{"formula": "Co6Pd", "sg": "P-3m1", "case": "Pt substituting for Co (site 2 of 6), 2.08% Pt", "xc": "DFT-r2SCAN", "near-Fermi-level density of states (DOS, window half-width ≈ 0.4 eV) [states/eV per atom]": 0.779, "spin polarization near the Fermi level [%]": -67.93, "total spin moment per cell [Bohr magnetons]": 87.51, "largest single-site spin moment (m_max) [Bohr magnetons]": 1.990}
{"formula": "SnV2 (110)", "sg": "I4/mmm", "case": "11.4 Å film", "xc": "SCAN+rVV10", "near-Fermi-level density of states (DOS, window half-width ≈ 0.2 eV) [states/eV per atom]": 1.133}
{"formula": "AlCuCaBa", "sg": "R3m", "case": "nickel atom occupying an aluminum lattice site (Ni_Al), 1 in 7", "xc": "OFR2", "near-Fermi-level density of states (DOS, window half-width ≈ 0.4 eV) [states/eV per atom]": 0.882}
{"formula": "Cs2NbBr2I4", "sg": "C2/m", "case": "(110) surface, 13.6 Å film", "xc": "TM", "near-Fermi-level density of states (DOS, window half-width ≈ 0.2 eV) [states/eV per atom]": 1.211}
{"formula": "hexagonal Sb2Te", "sg": "P-3m1", "case": "Fe substituting for Sb (site 2 of 3), 1 in 24", "xc": "r²SCAN+rVV10", "lattice parameter a [Å]": 4.270, "cell length c [Å]": 17.85, "avg. dopant–NN distance (6 neighbors) [Å]": 2.866, "change in cell volume per atom [%]": -1.576}
{"formula": "TaCu3S3Te", "sg": "R3m", "case": "neutral interstitial oxygen atom (O_i), 32-atom cell, from the pure elements", "xc": "DFT-r2SCAN", "formation energy [eV]": -0.71}
{"formula": "monoclinic zinc diphosphide", "case": "gallium atom occupying a phosphorus lattice site (Ga_P) (site 3 of 4), 1 in 16", "xc": "DSH+SOC", "calculated width of the largest electronic gap close to EF [eV]": 0.908, "calculated HOMO-LUMO gap [eV]": 0.908, "observed": "undoped ZnP2 (beta, monoclinic, P21/c): band gap 1.6 eV (exciton optical spectroscopy)"}
{"formula": "CuPd2Ca2", "sg": "C2/m", "case": "platinum atom occupying a palladium lattice site (Pt_Pd), 1 in 12", "xc": "r²SCAN+rVV10", "substitution energy [eV]": -0.61}
{"formula": "Mg9Si5", "sg": "P63/m", "case": "zinc atom occupying a magnesium lattice site (Zn_Mg) (4-fold site), 1 in 18", "xc": "r²SCAN+rVV10", "near-Fermi-level density of states (DOS, window half-width ≈ 0.4 eV) [states/eV per atom]": 0.071}
{"formula": "Sn3Mg", "sg": "I4/mmm", "case": "neutral vacant magnesium site (Va_Mg), 32-atom cell, Mg-rich", "xc": "SevenNet-0 (machine-learned potential)", "formation energy [eV]": 0.27}
{"formula": "ZnAgHf (10-10)", "sg": "P-62m", "case": "20.1 Å film", "xc": "DFT-PBEsol", "workfunction [eV]": 4.20}
{"formula": "Ni3Pt (100)", "sg": "I4/mmm", "case": "3.6 Å film", "xc": "optB88-vdW", "magnetic moment per atom [μB/atom]": 0.65}
{"formula": "VNb3N4 (11-20)", "sg": "P3m1", "case": "6.2 Å film", "xc": "DFT-HSE06", "electron affinity (EA) [eV]": 3.70}
{"formula": "ScI3", "sg": "R-3", "case": "sheet, 4 layers", "xc": "MACE-MPA-0+D3(BJ) (machine-learned potential)", "energy of cleavage [J/m²]": 0.25}
{"formula": "AgCa2 (110)", "sg": "Pnma", "case": "5.3 Å film", "xc": "DFT-r2SCAN", "workfunction [eV]": 2.79}
{"formula": "InZnFe12Ge2", "sg": "I4/mmm", "xc": "DFT-r2SCAN", "calculated band gap Eg [eV]": 0.00}
{"formula": "SnCsSbBr6 (11-20)", "sg": "P312", "case": "7.4 Å film", "xc": "N12-SX", "VBM depth below vacuum [eV]": 6.73}
{"formula": "SnCo8Sc3", "sg": "P3m1", "case": "zinc atom occupying a cobalt lattice site (Zn_Co) (site 1 of 4), 1 in 24", "xc": "DFT-PBEsol", "substitution energy [eV]": 0.17}
{"formula": "ZrSHCl", "sg": "R3m", "case": "neutral native chlorine interstitial (Cl_i), 28-atom cell", "xc": "HSE06+D3(BJ)", "remark": "doubtful", "total spin moment per cell [Bohr magnetons]": 0.250, "largest single-site spin moment (m_max) [Bohr magnetons]": 0.038}
{"formula": "ZrFeMnSi2", "sg": "I-4m2", "case": "molybdenum atom occupying a zirconium lattice site (Mo_Zr), 1 in 5", "xc": "DFT-HSE06", "remark": "doubtful: it includes the strain energy of another functional's geometry", "substitution energy [eV]": 2.64}
{"formula": "Sc2MgSe (11-20)", "sg": "R-3m", "case": "3.6 Å film", "xc": "DFT-r2SCAN", "workfunction [eV]": 3.49}
{"formula": "Hg2CuBSe2S2", "sg": "P1", "xc": "DFT-r2SCAN", "volumetric mass density [g/cm^3]": 6.957, "mean nearest-neighbour (NN) spacing [Å]": 2.178, "average nearest-neighbor distance for sulfur atoms [Å]": 1.919, "average nearest-neighbor distance for selenium atoms [Å]": 2.106}
{"formula": "beryllium diphosphide (BeP2)", "sg": "C2/c", "case": "magnesium atom occupying a phosphorus lattice site (Mg_P) (site 2 of 5), 1 in 32", "xc": "r²SCAN+rVV10", "total spin moment per cell [Bohr magnetons]": 0.994, "largest single-site spin moment (m_max) [Bohr magnetons]": 0.081}
{"formula": "PtSnS4", "sg": "P-3m1", "case": "neutral interstitial hydrogen atom (H_i), 36-atom cell", "xc": "TM", "calculated width of the largest electronic gap close to EF [eV]": 0.770, "calculated HOMO-LUMO gap [eV]": 0.000}
{"formula": "Au9PdPt2", "sg": "P4/mmm", "case": "neutral gold on the platinum site (Au_Pt), 24-atom cell", "xc": "DFT-r2SCAN", "average displacement of first-nearest-neighbor atoms away from the defect site [Å]": 0.015, "max. displacement of host atoms [Å]": 0.028}
{"formula": "ordered Sn0.1875Ge0.75Si0.0625", "sg": "P3m1", "case": "neutral interstitial fluorine atom (F_i), 48-atom cell", "xc": "DFT-HSE06", "remark": "doubtful: the moment doesn't fit the electron count, so bands are partly filled on this k-mesh", "total spin moment per cell [Bohr magnetons]": 0.500, "largest single-site spin moment (m_max) [Bohr magnetons]": 0.014}
{"formula": "Pt3Fe", "sg": "I4/mmm", "xc": "DFT (LDA)", "near-Fermi-level density of states (DOS, window half-width ≈ 0.2 eV) [states/eV per atom]": 1.142, "average band velocity magnitude at EF [10⁵ m/s]": 2.679, "spin polarization near the Fermi level [%]": -8.75, "largest single-site spin moment (m_max) [Bohr magnetons]": 3.072, "observed": "Pt3Fe (Pm-3m): ordered moment 3.3 μB (for Fe)"}
{"formula": "Ba3MnSb2O6", "sg": "P-3m1", "xc": "DFT-PBEsol", "magnetic moment per atom [μB/atom]": 0.36}
{"formula": "Co2TaB4 (010)", "sg": "Immm", "case": "7.8 Å film", "xc": "DFT-r2SCAN", "calculated band gap Eg [eV]": 0.00}
{"formula": "AlBAs2 (100)", "sg": "P-4m2", "case": "16.4 Å film", "xc": "DFT-HSE06", "calculated band gap Eg [eV]": 0.75}
{"formula": "MgCs2Cl4 (100)", "sg": "I4/mmm", "case": "10.1 Å film", "xc": "TPSS", "calculated band gap Eg [eV]": 4.49}
{"formula": "Na2Fe2OSe2", "sg": "I4/mmm", "case": "(100) surface, 6.0 Å film", "xc": "DFT-PBEsol", "mean nearest-neighbour (NN) spacing [Å]": 2.302, "z_max − z_min of the slab's atomic positions [Å]": 4.163, "smallest interatomic separation [Å]": 1.944}